{"compound": "Zn3CaO4", "space_group": "#160", "method": "GGA-PBEsol", "remark": "without LO-TO splitting", "highest phonon wavenumber at q = 0 (without LO–TO splitting) [1/cm]": 598}
{"compound": "BeCdSeTe", "space_group": "#25", "method": "DFT-LDA", "remark": "without LO-TO splitting", "highest phonon wavenumber at q = 0 (without LO–TO splitting) [1/cm]": 471}
{"compound": "zabuyelite (Li2CO3)", "space_group": "C2/c", "system": "-2.25% biaxial strain in the (100) plane, other dimensions held", "experiment": "unstrained Li2CO3 (C2/c): highest zone-centre phonon = 1468 cm⁻¹ (powder, ATR infrared spectroscopy)", "method": "GGA-PBE", "remark": "without LO-TO splitting", "highest phonon wavenumber at q = 0 (without LO–TO splitting) [1/cm]": 1470}
{"compound": "PbF2", "space_group": "#225", "experiment": "highest zone-centre phonon = 257 cm⁻¹ (300 K, Raman scattering)", "method": "r²SCAN", "remark": "without LO-TO splitting", "highest phonon wavenumber at q = 0 (without LO–TO splitting) [1/cm]": 250}